First-principles data

r²SCAN+rVV10 run on cubic Sc2O3 (Ia-3) finished: E_f = -3.91 eV/atom; vs experimental value: formation enthalpy = -1908 kJ/mol (298 K, Kubaschewski thermochemical tables)